Simulation summary

* BaSrAg2P2 (space group P-3m1), S substituting for P, 1 in 8: r²SCAN lattice constant a 4.450 Å, lattice constant c 8.681 Å, mean distance from the doped site to its 3 nearest neighbours 2.739 Å, change in volume per atom 0.434 %
* LaCu$_2$Ga$_3$ (space group P6/mmm), lead substituting for gallium ($\mathrm{Pb_{Ga}}$), 1/18 substitution: r²SCAN lattice constant a 5.441 Å, lattice constant c 4.103 Å, mean distance from the doped site to its 8 nearest neighbours 2.843 Å, change in volume per atom 2.277 %
* NbW$_3$Si$_8$ (space group P4/mmm), arsenic substituting for silicon ($\mathrm{As_{Si}}$) (site 4 of 4), 1/32 substitution: r²SCAN lattice constant a 3.228 Å, lattice constant c 15.82 Å, mean distance from the doped site to its 10 nearest neighbours 2.684 Å, change in volume per atom 0.361 %
* FrBe$_2$BO$_3$F$_2$ (space group R32): r²SCAN lattice constant a 4.464 Å, lattice constant c 22.03 Å
* MgRh3B (space group Pm-3m), Ga substituting for B, 25% Ga: r²SCAN lattice constant a 4.145 Å, mean distance from the doped site to its 6 nearest neighbours 2.432 Å, change in volume per atom 5.106 %
* D019 MoCo$_3$, bismuth substituting for cobalt ($\mathrm{Bi_{Co}}$), 1/18 substitution: r²SCAN (remark: doubtful) lattice constant a 5.149 Å, lattice constant c 4.192 Å, mean distance from the doped site to its 12 nearest neighbours 2.682 Å, change in volume per atom 5.701 %
* CeAu4Zn2 (space group I4/mmm, #139): GGA-PBEsol lattice constant a 6.905 Å, lattice constant c 5.277 Å, density 13.97 g/cm³, mean distance to the nearest neighbour 2.743 Å, mean distance from Zn to its 10 nearest neighbours 2.783 Å; vs expt.: a = 6.996, c = 5.312 Å (single crystal, single-crystal X-ray diffraction)
* lithium orthoniobate (space group I$\bar{4}$3m), silicon substituting for lithium ($\mathrm{Si_{Li}}$), 1/12 substitution: HSE lattice constant a 8.358 Å, mean distance from the doped site to its 6 nearest neighbours 1.894 Å, change in volume per atom -1.143 %
* PdNiCu (space group I4mm): r²SCAN lattice constant a 2.674 Å, lattice constant c 10.39 Å, density 10.22 g/cm³, mean distance to the nearest neighbour 2.511 Å, shortest distance between two atoms 2.472 Å
* Bi2Se3 (space group R-3c), Sb substituting for Bi, 1 in 12: r²SCAN lattice constant a 7.422 Å, lattice constant c 19.72 Å, mean distance from the doped site to its 6 nearest neighbours 2.884 Å, change in volume per atom -0.345 %
* SbSe2, Si substituting for Sb in a sheet, 1 in 12: r²SCAN lattice constant a 3.841 Å, height between the outermost atoms 3.311 Å, mean distance from the doped site to its 6 nearest neighbours 2.473 Å, change in area per atom -1.032 %
* CoNi$_6$Sb (space group P4/mmm): GGA-PBEsol lattice constant a 3.596 Å, lattice constant c 7.090 Å
* NbVO$_5$ (space group Pnma), bismuth substituting for niobium ($\mathrm{Bi_{Nb}}$), 1/4 substitution: r²SCAN lattice constant a 11.93 Å, lattice constant b 5.515 Å, lattice constant c 6.958 Å, mean distance from the doped site to its 6 nearest neighbours 2.070 Å, change in volume per atom -0.901 %
* SrCu2O3 (space group Cmmm), Hf substituting for Sr, 1 in 6: r²SCAN lattice constant a 3.956 Å, lattice constant b 11.37 Å, lattice constant c 3.404 Å, mean distance from the doped site to its 8 nearest neighbours 2.274 Å, change in volume per atom -3.279 %
* Nb$_2$WTiC$_4$ (space group R3m): r²SCAN lattice constant a 3.118 Å, lattice constant c 30.60 Å, density 9.001 g/cm³, mean distance to the nearest neighbour 2.196 Å, shortest distance between two atoms 2.184 Å
* Sr$_2$CN$_2$F$_2$ (space group P$\bar{3}$m1), oxygen substituting for fluorine ($\mathrm{O_{F}}$), 1/8 substitution: r²SCAN lattice constant a 4.033 Å, lattice constant c 8.434 Å, mean distance from the doped site to its 10 nearest neighbours 2.813 Å, change in volume per atom 0.997 %
* SnZrCl$_6$ (space group R$\bar{3}$), aluminum substituting for tin ($\mathrm{Al_{Sn}}$), 1/4 substitution: r²SCAN lattice constant a 6.492 Å, lattice constant c 18.57 Å, mean distance from the doped site to its 6 nearest neighbours 2.340 Å, change in volume per atom 0.712 %
* Hf2SnS3Se3 (space group P3m1), In substituting for Sn, 1 in 4: r2SCAN+D3(BJ) lattice constant a 3.704 Å, lattice constant c 18.00 Å, mean distance from the doped site to its 6 nearest neighbours 2.618 Å, change in volume per atom -0.939 %
* SrAu$_3$Si$_2$ (space group P$\bar{1}$), tin substituting for silicon ($\mathrm{Sn_{Si}}$) (6-fold site), 1/8 substitution: r²SCAN lattice constant a 4.389 Å, lattice constant b 7.680 Å, lattice constant c 8.337 Å, mean distance from the doped site to its 6 nearest neighbours 2.860 Å, change in volume per atom 2.869 %
* Cs2ZnSnTe4 (space group I-42m), Ga substituting for Sn, 1 in 4: r²SCAN lattice constant a 9.164 Å, lattice constant c 7.373 Å, mean distance from the doped site to its 4 nearest neighbours 2.659 Å, change in volume per atom -1.217 %
* P-Ti$_3$AlC, bromine substituting for carbon ($\mathrm{Br_{C}}$), 25% Br substitution: r²SCAN lattice constant a 4.274 Å, mean distance from the doped site to its 6 nearest neighbours 2.352 Å, change in volume per atom 7.859 %
* MgCu$_5$O$_8$ (space group I$\bar{4}$m2), silver substituting for copper ($\mathrm{Ag_{Cu}}$) (4-fold site), 1/10 substitution: GGA-PBEsol (remark: not the ground state) lattice constant a 5.870 Å, lattice constant c 8.406 Å, mean distance from the doped site to its 4 nearest neighbours 2.115 Å, change in volume per atom 2.864 %
* Ta$_2$NbMoCo$_2$ (space group Fmm2): r²SCAN lattice constant a 4.920 Å, lattice constant b 8.660 Å, lattice constant c 8.427 Å, density 12.37 g/cm³, mean distance to the nearest neighbour 2.541 Å, mean distance from Mo to its 15 nearest neighbours 2.950 Å
* Gd2O3 (space group Ia-3), Sr substituting for Gd (site 1 of 2), 1 in 16: GGA-PBEsol lattice constant a 10.74 Å, mean distance from the doped site to its 6 nearest neighbours 2.469 Å, change in volume per atom 0.648 %